Simulation summary

Crystal; Space group; System; Functional; Remark; Energy of formation [eV/atom]; observed
SnGeTe2; P4/mmm, tetragonal; -; DFT-PBE; -; -0.15; -
TiWSi4; Amm2, orthorhombic; -; vdW-DF-C09; doubtful: it includes the strain energy of another functional's geometry; -0.28; -
CaPt5; P6/mmm, hexagonal; -; DFT-r2SCAN; doubtful: it includes the strain energy of another functional's geometry; -0.59; -
LiSbTe2; Imma; -; DFT-PBEsol; -; -0.42; -
Mn6PtNi5; P2/m; -; DFT-PBE; -; -0.09; -
TiP; P63/mmc; -; RPBE; -; -1.19; formation enthalpy = -283 kJ/mol, or -1.47 eV/atom (hexagonal, 298 K)
TaNb2AsO10; P-4, tetragonal; -; DFT-PBE; doubtful: it includes the strain energy of another functional's geometry; -2.21; -
vacancy-ordered double perovskite Cs2PtI6; -; -; DFT-PBE; -; -0.97; -
W3MoS4Se4; P3m1, trigonal; -; PBE+D3(BJ); -; -0.78; -
GaB2N3; Imm2, orthorhombic; -; DFT-PBEsol; -; -0.92; -
Fe2O3; R-3c; -; revTPSS; doubtful: it includes the strain energy of another functional's geometry; -1.18; Fe2O3 (haematite, R-3c): formation enthalpy = -824.2 kJ/mol (298.15 K)
HgZnTe2; P3m1, trigonal; P3m1 order with 33% unlike pairs; PET-MAD-S 1.6+D3(BJ) (machine-learned potential); -; -0.36; -
ReSTe; P-6m2, hexagonal; -; MACE-MPA-0 (machine-learned potential); doubtful: it includes the strain energy of another functional's geometry; -0.01; -
ZrPtS4; P-3m1, trigonal; -; MACE-MPA-0+D3(BJ) (machine-learned potential); -; -1.02; -
YFeS3; Pm-3m, cubic; -; PET-OMat-S (machine-learned potential); -; -0.76; -
In3AlP4; I212121; -; DFT-PBEsol; -; -0.31; -
Na2V3Cl8; R-3m; -; DFT-PBEsol; not the ground state; -1.63; -
Na2InGa; F-43m, cubic; -; DFT-PBEsol; -; -0.09; -
GeSn5N8; Pm, monoclinic; -; PET-OMat-S (machine-learned potential); -; 0.23; -
Mo3ReS8; P-6m2, hexagonal; -; PBE+D3(BJ); -; -0.86; -
Sc2O2S; I4/mmm; -; DFT-PBE; -; -2.88; Sc2O2S (hexagonal, P63/mmc): formation enthalpy = -1828 kJ/mol (298 K)
La4Y2O9; R3, rhombohedral; -; DFT-r2SCAN; -; -3.71; -
CuRu3; R-3m, rhombohedral; -; rSCAN; doubtful: it includes the strain energy of another functional's geometry; 0.19; -
tausonite (SrTiO3); -; -; MACE-MPA-0+D3(BJ) (machine-learned potential); -; -3.39; formation enthalpy = -400.9 kcal/mol (298 K)
In2GaYTe6; P-6m2, hexagonal; -; DFT-PBEsol; -; -0.28; -
ZrTiSe4; P-4m2; -; DFT-PBE; -; -0.90; -
SrVBi2; I4/mmm, tetragonal; -; revPBE; doubtful: it includes the strain energy of another functional's geometry; -0.27; -
HfVN2; P-6m2; -; DFT-PBEsol; -; -1.35; -
SrAu2As2; P4/nmm, tetragonal; -; SevenNet-l3i5 (machine-learned potential); -; -0.50; -
CsRbGe2I6; P4/mmm, tetragonal; -; PET-OMat-S+D3(BJ) (machine-learned potential); -; -1.09; -
In4Se3; R-3m, rhombohedral; -; rev-vdW-DF2; -; -0.41; -
TiZrO4; Cmmm, orthorhombic; -; PW91; -; -3.38; TiZrO4 (alloy, Pbcn): formation enthalpy = -2024 kJ/mol (298.15 K, oxide-melt solution calorimetry)